- SiC (P3m1): DFT (PBEsol) lattice parameter a 3.078 angstrom, unit-cell edge length c 12.59 angstrom, calculated density 3.222 g/cc, mean nearest-neighbour distance 1.885 angstrom, min. C–1NN distance 1.884 angstrom, longest C–neighbour distance in the first coordination sphere 1.893 angstrom [measured: SiC (2H wurtzite, P63mc): density 3.2 g/cm³ (single crystal, X-ray density, X-ray diffraction)]
- Ba3Si4 (P42/mnm): DFT (PBEsol) lattice parameter a 8.400 angstrom, unit-cell edge length c 11.80 angstrom, calculated density 4.181 g/cc, mean nearest-neighbour distance 2.812 angstrom, min. Si–1NN distance 2.415 angstrom, longest Si–neighbour distance in the first coordination sphere 2.435 angstrom [measured: a = 8.523, c = 11.832 Å]
- K6MnSe4 (P63mc), spins ferromagnetic: DFT (PBEsol) lattice parameter a 10.14 angstrom, unit-cell edge length c 7.871 angstrom, calculated density 2.866 g/cc, mean nearest-neighbour distance 2.931 angstrom [measured: K6MnSe4 (P63mc): a = 10.263, c = 7.885 Å (diffraction)]
- MgGeCSe (R3m): DFT (PBEsol) lattice parameter a 3.737 angstrom, unit-cell edge length c 19.25 angstrom, calculated density 4.022 g/cc, mean nearest-neighbour distance 2.088 angstrom
- Nb4Mn2Si5 (Ibam): DFT (PBE) lattice parameter a 7.924 angstrom, b-axis length 16.13 angstrom, unit-cell edge length c 4.998 angstrom
- TaWMo3P5 (P3m1): DFT (PBEsol) lattice parameter a 3.221 angstrom, unit-cell edge length c 16.05 angstrom, calculated density 9.295 g/cc, mean nearest-neighbour distance 2.450 angstrom, min. W–1NN distance 2.445 angstrom, longest W–neighbour distance in the first coordination sphere 2.450 angstrom
- Nb2O5 (I4/mmm): DFT-LDA lattice parameter a 5.198 angstrom, unit-cell edge length c 9.577 angstrom, calculated density 3.412 g/cc, mean nearest-neighbour distance 1.895 angstrom [measured: Nb2O5 (phase not stated): density 4.6 g/cm³ (given as specific gravity)]
- In3GaTe2Se2 (P3m1), -1% uniaxial strain along [1-100]: r2SCAN+D3(BJ) lattice parameter a 4.080 angstrom, unit-cell edge length c 34.47 angstrom, calculated density 5.496 g/cc, mean nearest-neighbour distance 2.671 angstrom, min. In–1NN distance 2.601 angstrom, longest In–neighbour distance in the first coordination sphere 2.799 angstrom
- Sn2CuAg5 (Immm): DFT (PBE) lattice parameter a 3.613 angstrom, b-axis length 4.327 angstrom, unit-cell edge length c 20.54 angstrom, calculated density 8.693 g/cc, mean nearest-neighbour distance 2.818 angstrom, min. Sn–1NN distance 3.002 angstrom
- SnSrBr4 (P4/nmm), under 3 GPa: r2SCAN+rVV10 lattice parameter a 5.447 angstrom, unit-cell edge length c 11.33 angstrom, calculated density 5.199 g/cc, mean nearest-neighbour distance 2.909 angstrom, min. Br–1NN distance 2.695 angstrom, longest Br–neighbour distance in the first coordination sphere 3.414 angstrom
- WTiO5 (Pmn21), (010) in-plane biaxial strain of -0.5%: DFT (PBEsol) lattice parameter a 3.755 angstrom, b-axis length 3.869 angstrom, unit-cell edge length c 12.45 angstrom, calculated density 5.723 g/cc, mean nearest-neighbour distance 1.797 angstrom, min. W–1NN distance 1.755 angstrom
- Sn2Co3Mn3 (P4mm): DFT (PBEsol) (remark: not the ground state) lattice parameter a 3.823 angstrom, unit-cell edge length c 7.188 angstrom, calculated density 9.154 g/cc, mean nearest-neighbour distance 2.580 angstrom, min. Mn–1NN distance 2.543 angstrom, longest Mn–neighbour distance in the first coordination sphere 2.717 angstrom
- Ca2TiMnO6 (P4/mmm), at 4 GPa: DFT-LDA (remark: not the ground state) lattice parameter a 3.732 angstrom, unit-cell edge length c 7.409 angstrom, calculated density 4.489 g/cc, mean nearest-neighbour distance 1.991 angstrom, min. O–1NN distance 1.804 angstrom, longest O–neighbour distance in the first coordination sphere 1.900 angstrom
- GaBP2 (R3m), (0001) in-plane biaxial strain of +0.8%: DFT (PBE) lattice parameter a 3.574 angstrom, unit-cell edge length c 17.69 angstrom, calculated density 3.628 g/cc, mean nearest-neighbour distance 2.089 angstrom, min. Ga–1NN distance 2.276 angstrom, longest Ga–neighbour distance in the first coordination sphere 2.361 angstrom
- Si7C6Ge (Imm2), +1.6% uniaxial strain along [001]: DFT (PBE) lattice parameter a 3.092 angstrom, b-axis length 22.95 angstrom, unit-cell edge length c 4.596 angstrom, calculated density 3.476 g/cc, mean nearest-neighbour distance 1.938 angstrom, min. C–1NN distance 1.884 angstrom
- BaIn2 (P4/nmm): DFT (PBEsol) lattice parameter a 4.954 angstrom, unit-cell edge length c 8.113 angstrom, calculated density 6.120 g/cc, mean nearest-neighbour distance 3.231 angstrom, min. In–1NN distance 3.062 angstrom, longest In–neighbour distance in the first coordination sphere 3.062 angstrom
- ordered Ga0.5Al0.5N (P3m1): DFT (PBEsol) lattice parameter a 3.147 angstrom, unit-cell edge length c 10.19 angstrom, calculated density 4.739 g/cc, mean nearest-neighbour distance 1.912 angstrom, min. Ga–1NN distance 1.930 angstrom, longest Ga–neighbour distance in the first coordination sphere 1.964 angstrom
- MoAg (Cmmm), +2.4% biaxial strain in the (010) plane: DFT (PBEsol) lattice parameter a 3.785 angstrom, b-axis length 3.627 angstrom, unit-cell edge length c 4.622 angstrom, calculated density 10.66 g/cc, mean nearest-neighbour distance 2.621 angstrom, min. Ag–1NN distance 2.621 angstrom
- ordered Sn1.5Si1.5N4 (Pm), (010) in-plane biaxial strain of +1.2%: r2SCAN meta-GGA lattice parameter a 8.299 angstrom, b-axis length 3.127 angstrom, unit-cell edge length c 8.318 angstrom, calculated density 4.854 g/cc, mean nearest-neighbour distance 1.821 angstrom, min. N–1NN distance 1.723 angstrom
- ScLiS2 (P3m1): PBE+D3(BJ) lattice parameter a 3.927 angstrom, unit-cell edge length c 18.27 angstrom, calculated density 2.369 g/cc, mean nearest-neighbour distance 2.393 angstrom, min. S–1NN distance 2.307 angstrom, longest S–neighbour distance in the first coordination sphere 2.779 angstrom
- Ni2CoGeSi2 (Pm), (001) in-plane biaxial strain of -1.5%: DFT (PBEsol) lattice parameter a 4.657 angstrom, b-axis length 3.155 angstrom, unit-cell edge length c 9.464 angstrom, calculated density 7.288 g/cc, mean nearest-neighbour distance 2.305 angstrom, min. Ge–1NN distance 2.306 angstrom
- NaCl-type RbCl: DFT (PBE) lattice parameter a 6.699 angstrom, calculated density 2.671 g/cc, mean nearest-neighbour distance 3.350 angstrom [measured: a = 6.592 Å (NaCl type, powder, 299 K, X-ray diffraction), density 2.76 g/cm³ (cubic, 298 K)]
- AlGaO3 (R3c): DFT (PBEsol) lattice parameter a 4.890 angstrom, unit-cell edge length c 13.20 angstrom, calculated density 5.273 g/cc, mean nearest-neighbour distance 1.885 angstrom, min. Ga–1NN distance 1.916 angstrom, longest Ga–neighbour distance in the first coordination sphere 2.095 angstrom
- CoPdNi (I4mm): DFT (PBE) lattice parameter a 2.631 angstrom, unit-cell edge length c 10.83 angstrom, calculated density 9.927 g/cc, mean nearest-neighbour distance 2.513 angstrom
- Ni9PtFeMn (Amm2), (001) in-plane biaxial strain of +2.4%: DFT (PBEsol) lattice parameter a 3.611 angstrom, b-axis length 5.127 angstrom, unit-cell edge length c 14.80 angstrom, calculated density 10.11 g/cc, mean nearest-neighbour distance 2.431 angstrom, min. Pt–1NN distance 2.505 angstrom
- Sn8AuNi (C222), -0.75% uniaxial strain parallel to [010]: DFT (PBEsol) lattice parameter a 6.416 angstrom, b-axis length 11.34 angstrom, unit-cell edge length c 6.436 angstrom, calculated density 8.548 g/cc, mean nearest-neighbour distance 2.711 angstrom, min. Ni–1NN distance 2.694 angstrom
- PtSrSb (P-6m2): DFT (PBEsol) lattice parameter a 4.511 angstrom, unit-cell edge length c 4.444 angstrom, calculated density 8.577 g/cc, mean nearest-neighbour distance 2.877 angstrom, min. Pt–1NN distance 2.604 angstrom, longest Pt–neighbour distance in the first coordination sphere 2.604 angstrom [measured: a = 4.504, c = 4.507 Å (ordered AlB2 type)]
- Ni3Pt5 (Cmm2), (100) in-plane biaxial strain of +1%: DFT (PBE) lattice parameter a 5.407 angstrom, b-axis length 7.696 angstrom, unit-cell edge length c 5.480 angstrom, calculated density 16.77 g/cc, mean nearest-neighbour distance 2.647 angstrom, min. Ni–1NN distance 2.601 angstrom
- MoWSe2Te2 (Cm), -2.4% uniaxial strain parallel to [010]: rev-vdW-DF2 lattice parameter a 28.22 angstrom, b-axis length 3.335 angstrom, unit-cell edge length c 5.926 angstrom, calculated density 8.438 g/cc, mean nearest-neighbour distance 2.600 angstrom, min. Mo–1NN distance 2.536 angstrom
- AlGa2InO6 (Cm): DFT (PBE) lattice parameter a 12.52 angstrom, b-axis length 3.130 angstrom, unit-cell edge length c 6.068 angstrom, calculated density 5.421 g/cc, mean nearest-neighbour distance 1.898 angstrom, conventional-cell β 103.7 °
- ordered Si0.5Ge2.5N4 (Pm), (001) in-plane biaxial strain of +1.6%: r2SCAN meta-GGA lattice parameter a 8.097 angstrom, b-axis length 3.101 angstrom, unit-cell edge length c 7.935 angstrom, calculated density 4.874 g/cc, mean nearest-neighbour distance 1.815 angstrom, min. Si–1NN distance 1.735 angstrom
- SnAlAu2 (P-6m2), -2.25% uniaxial strain parallel to [0001]: DFT (PBEsol) lattice parameter a 4.132 angstrom, unit-cell edge length c 5.447 angstrom, calculated density 11.13 g/cc, mean nearest-neighbour distance 2.689 angstrom, min. Sn–1NN distance 2.770 angstrom, longest Sn–neighbour distance in the first coordination sphere 2.770 angstrom